DFT results

r2SCAN meta-GGA predicts that Cu3Au-type AuAg3 has a calculated band gap of 0.00 eV.
HSE06@PBE gives GaAl2As3 (space group I-4m2) a calculated band gap of 2.01 eV.
revPBE predicts that B2 In1 P3 (space group Imm2, No. 44) (remark: doubtful: so small a gap may close between the k-points) has a calculated band gap of 0.07 eV.
LAK gives sodium scandium palladium oxide (NaScPd6O8) (space group Pm-3, No. 200) a calculated band gap of 0.00 eV.
When AgInO2 (R-3m) is measured, the band gap is 2.1 eV (3-layer polytype, powder, diffuse reflectance). PBEsol+D3(BJ) predicts that delafossite silver indium oxide (space group R-3m, No. 166) has a calculated band gap of 0.25 eV.
DFT (PBEsol) gives cobalt nickel germanide (Co3Ni4Ge4) (space group P3m1, No. 156) (ε_biax = +0.5% in the (11-20) plane) a calculated band gap of 0.00 eV.
DFT (PBEsol) gives yttrium scandium oxide (YSc3O6) (space group R3, No. 146) (ε_[0001] = +0.8%, uniaxial) a calculated band gap of 4.26 eV.
PBE0@PBE gives Sn2Ge3SiN8 (space group C2) (+1.2% biaxial strain in the (001) plane) a calculated band gap of 2.94 eV.